1. ZnBi₂O₆ (space group No. 31), uniaxial [010] strain of +1.2%: GGA-PBE a 7.980 angstrom, b-axis length 5.918 angstrom, unit-cell parameter c 5.386 angstrom, theoretical density 7.564 g/cm3, average nearest-neighbour interatomic distance 2.104 angstrom, shortest Bi nearest-neighbour distance 2.114 angstrom
2. Mg2ZnO3 (space group P-3m1), -0.5% uniaxial strain along [0001]: GW (G0W0@PBE) calculated energy band gap 5.1 eV
3. WS2, sheet, -2% biaxial strain in its plane: GGA-PBE valence band maximum below the vacuum level 5.6 eV
4. CoAg (space group No. 187): LDA DOS within ~0.2 eV of EF 1.370 states/eV per atom, avg. Fermi velocity vF 2.681 10⁵ m/s, spin polarization near EF -76.66 %, maximum local spin moment 1.752 Bohr magnetons
5. Mn₃FeSi₄ (space group No. 146), under +4.5% shear between [0001] and [11-20]: r²SCAN DOS within ~0.2 eV of EF 0.936 states/eV per atom
6. GeO, sheet: HSE03 valence band maximum below the vacuum level 6.1 eV
7. Na₄H₃F (space group No. 221), uniaxial [110] strain of +1%: GGA-PBEsol (remark: doubtful) directionally averaged hole effective mass (harmonic mean) 1.398 m_0
8. RbFePBr (space group Cc), +3% uniaxial strain along [001], other dimensions held: GGA-PBEsol (remark: doubtful) average nearest-neighbour interatomic distance 2.501 angstrom, shortest Rb nearest-neighbour distance 3.442 angstrom, longest Rb–X distance (X = first-shell neighbor) 3.912 angstrom
9. Cr₃PO₇ (space group No. 160): PBE+U magnetization M 0.8 μB/atom
10. ordered Ga₀.₅Al₀.₅P (space group No. 8), Cm-type order, 50% pairs of dissimilar atoms: r²SCAN total energy with respect to the Cm configuration with 44% unlike-atom pairs 0.313 meV/atom
11. GaAl₂P₃ (space group No. 156): PBE+D3(BJ) electron effective mass 0.34 m_0
12. Pb2HfSnO6 (space group P4/mmm): PW91 electron effective mass 0.29 m_0
13. TaWC₂ (space group No. 123): PET-OMat-S (machine-learned potential) polycrystalline shear modulus in the Voigt-Reuss-Hill approximation 166.6 GPa, E_VRH 429.6 GPa, single-crystal elastic constant C11 548.0 GPa, single-crystal elastic constant C12 289.8 GPa, single-crystal elastic constant C13 173.0 GPa, single-crystal elastic constant C33 692.3 GPa
14. LaOs₃Pb₂ (space group No. 191): GGA-PBE theoretical density 14.49 g/cm3, average nearest-neighbour interatomic distance 2.867 angstrom, a 5.805 angstrom, unit-cell parameter c 4.413 angstrom, average distance from the Os site to its 8 nearest neighbors 2.836 angstrom
15. dicalcium germanide (space group No. 62): HSE06@PBE calculated energy band gap 0.8 eV
16. AlPN2, sheet: PBE+D4 valence band maximum below the vacuum level 5.9 eV
17. Na2AuAlCl6 (space group P4/mmm): PET-MAD-S 1.6 (machine-learned potential) ΔEf -1.4 eV per atom
18. ordered Ta₀.₇₅Nb₀.₂₅C (space group No. 65): MACE-MPA-0 (machine-learned potential) (remark: without LO-TO splitting) maximum zone-center phonon frequency (no LO-TO splitting) 681 cm^-1
19. TiSi2 (space group Fm-3m): GGA-PBE volume 18 Å³ per atom [expt.: TiSi2 (Fddd): volume 14.14 Å³/atom (diffraction)]
20. ordered Sn₀.₅Si₀.₅O₂ (space group No. 166): rigid-ion Morse (force field) single-crystal elastic constant C44 18.02 GPa, Voigt-Reuss-Hill Poisson ratio ν_VRH 0.368, speed of sound (longitudinal, polycrystalline) 6.976 km s⁻¹, vt (polycrystal) 3.186 km s⁻¹, Debye temperature ΘD from the average sound velocity 379.9 K
21. In₂Sb₂SeTe₅ (space group No. 8): PET-OMAD-S (machine-learned potential) ΔEf -0.2 eV per atom
22. Li₄AuF₅ (space group No. 166): PET-MAD-S 1.6 (machine-learned potential) lowest ω_opt(Γ) (< 0 if imaginary) 11.72 cm^-1
23. YGa₃O₆ (space group No. 146), -3% (0001) biaxial strain, out-of-plane dimension fixed: MACE-MPA-0 (machine-learned potential) elastic strain energy 29.20 meV/atom, average of the two in-plane principal stresses (tension taken as positive) -15.03 GPa
24. CrTiNbN₃ (space group No. 156), -1% equibiaxial strain in (11-20): GGA-PBEsol DOS within ~0.2 eV of EF 0.403 states/eV per atom, spin polarization near EF -7.22 %, maximum local spin moment 2.162 Bohr magnetons, elastic strain energy 3.526 meV/atom, average of the two in-plane principal stresses (tension taken as positive) -5.840 GPa